First-principles data

r2SCAN+SOC predicts that a (11-20)-oriented Al2MoWN4 surface (No. 156) (4.5 Å film) has a calculated VBM–CBM gap of 0.2 eV.

HSE06+D3(BJ) predicts that CdVTaBr6 (No. 8) has a magnetic moment per atom of 0.1 μB/atom.

DFT (PBEsol) predicts that a neutral native Ba interstitial in ScBaP2O8 (No. 164) (36-atom cell, from the pure elements) has a formation energy E_f of -8.3 eV.

r2SCAN+D4 gives RbBr (No. 160) a volume per atom of 41 Å^3/atom. Experimentally, RbBr (Fm-3m) has a volume of 40.65 Å³/atom (diffraction).

PET-MAD-S 1.6 (machine-learned potential) predicts that Se substituting for Br in ThPo2Br2 (C2/m) (1 in 12) has a ΔE_sub of 1.2 eV.

HISS gives a (11-20)-oriented Co2La surface (No. 191) (9.7 Å film) (remark: doubtful: it includes the strain energy of another functional's geometry) a specific surface energy of 0.4 J m⁻².

DFT (PBEsol) predicts that a neutral Sn monovacancy in SnZn2As3 (No. 9) (36-atom cell) has a density of electronic states g(E) within roughly 0.4 eV on either side of the Fermi level of 0.331 states/eV per atom.

DFT (PBEsol) gives neutral Ag on the Hf site in AgCo4Hf (No. 216) (24-atom cell) a density of electronic states g(E) within roughly 0.4 eV on either side of the Fermi level of 1.222 states/eV per atom, a spin polarization near the Fermi level of -62.91 %, a net magnetic moment of the simulation cell (spin only) of 21.4 Bohr magnetons and a maximum local spin moment of 1.479 Bohr magnetons.

BEEF-vdW predicts that a (1 0 0)-oriented Ni8Nb surface (No. 139) (15.0 Å film) has a magnetic moment per atom of 0.2 μB/atom.

r2SCAN meta-GGA gives a neutral S-on-Hg antisite in Mg3HgS4 (Cmmm) (32-atom cell) an average outward displacement of the defect's nearest neighbors of 0.024 Å and a largest atomic shift in the host crystal of 0.509 Å.

DFT-LDA gives GaAlSbAs (No. 65) a volume per atom of 27 Å^3/atom.

PBEsol+D3(BJ) gives a sheet of GaGeSe (R-3m) (1 layer) an electron affinity χ of 4.4 eV.